Compound & experiment & Method & Volume [Å³ per atom] \\
\hline
antifluorite Na$_{2}$Se & volume 26.31 Å³/atom (diffraction) & MACE-MPA-0+D3(BJ) (machine-learned potential) & 25.3 \\